Calculated properties

C16H12N8Te2 (P-1) by r2SCAN+D3(BJ) (remark: without LO-TO splitting) => highest zone-center phonon 3222 cm-1
C4HN5 (P21/c), +1.6% biaxial strain in the (010) plane by r2SCAN+D3(BJ) => longest distance from N to its first shell of neighbours 1.339 Å
Al3Ga3N5As (Pmm2) by SevenNet-0 (machine-learned potential) (remark: doubtful: it relaxed to a cell whose proportions differ from the given one's by over 8%; without LO-TO splitting) => highest zone-center phonon 661 cm-1
Ni2CoTa (P4/mmm) by EAM (force field) => elastic constant C44 118.1 GPa, Poisson's ratio (Hill average) 0.324, longitudinal speed of sound in a polycrystal 5.216 km/s, transverse speed of sound in a polycrystal 2.663 km/s, elastic Debye temperature 387.8 K
AlInTi2 (P4/mmm) by HSE06 => formation energy -0.3 eV/atom
In2Al6As7P (P3m1) by r2SCAN => hole mass (harmonic mean over directions) 0.289 m_e
zinc aluminum selenide (R-3m), +1% biaxial strain in the (0001) plane by HSE06+D3 => volume 24 Å³/atom [measured: unstrained ZnAl2Se4 (I-4): volume 23.58 Å³/atom (diffraction)]
Ir2As3N (P21) by SevenNet-l3i5 (machine-learned potential) (remark: doubtful: it relaxed to a cell whose proportions differ from the given one's by over 8%) => bulk modulus 132 GPa
Te3As4 (R-3m), +2.4% biaxial strain in the (0001) plane by LDA (remark: doubtful: the average over energy may be far from the value at the Fermi level itself, and can even change the other way) => density of states within about 0.2 eV of the Fermi level 0.085 states/eV per atom
Cu5S (C2/m) by mBEEF => density of states within about 0.2 eV of the Fermi level 0.314 states/eV per atom
TaWSi (P-62m) by LAK => density of states within about 0.2 eV of the Fermi level 0.282 states/eV per atom
SnF4 (C2/c), at 3 GPa by mTASK (remark: doubtful) => hole mass (harmonic mean over directions) 3.576 m_e
Cu3Ag4Co (P3m1), +1.5% biaxial strain in the (10-10) plane, other dimensions held by LDA => magnetic moment 0.2 μB/atom
Ca2AgHgAs2 (P-6m2) by MACE-MPA-0 (machine-learned potential) => elastic constant C44 18.53 GPa, Poisson's ratio (Hill average) 0.346, longitudinal speed of sound in a polycrystal 3.073 km/s, transverse speed of sound in a polycrystal 1.490 km/s, elastic Debye temperature 172.9 K
HgCuAgGeS4 (I-4) by HSE06 => lattice constant a 5.609 Å, lattice constant c 11.01 Å, density 5.492 g/cm³, mean distance to the nearest neighbour 2.329 Å, shortest distance from S to its first shell of neighbours 2.236 Å, longest distance from S to its first shell of neighbours 2.585 Å
Ag4Cl2IBr (Fmm2) by PBEsol => energy relative to the I-4 order 1.741 meV/atom
Rb2SiSb2 (Ibam), +1% biaxial strain in the (010) plane by MACE-MPA-0 (machine-learned potential) => volume 40 Å³/atom
BiAc2Li4Cs2Sb3 (Cm) by PET-MAD-S 1.6 (machine-learned potential) => bulk modulus 21 GPa
CuTa2Ti (P4mm) by r2SCAN+rVV10 => density of states within about 0.2 eV of the Fermi level 0.935 states/eV per atom, mean Fermi velocity 3.682 10⁵ m/s
AgC6F5 (Cmcm) by GLLB-SC => electron effective mass 1.56 m_e
Sn4TiS4Se6 (P3m1) by r2SCAN+D3(BJ) => density 5.152 g/cm³, mean distance to the nearest neighbour 2.617 Å, lattice constant a 3.715 Å, mean distance from the Ti site to its 6 nearest neighbours 2.541 Å
Mo3CAs (Cmcm), +1.5% biaxial strain in the (001) plane, other dimensions held by HSE06 => density of states within about 0.2 eV of the Fermi level 0.580 states/eV per atom, energy relative to the unstrained cell 9.669 meV/atom, mean in-plane stress, positive in tension 7.249 GPa
CuSrH4 (I4/mcm) by PBEsol => formation energy -0.1 eV/atom
In12C2P3N (P1), -1.2% biaxial strain in the (001) plane by HSE03 => computed band gap 0.0 eV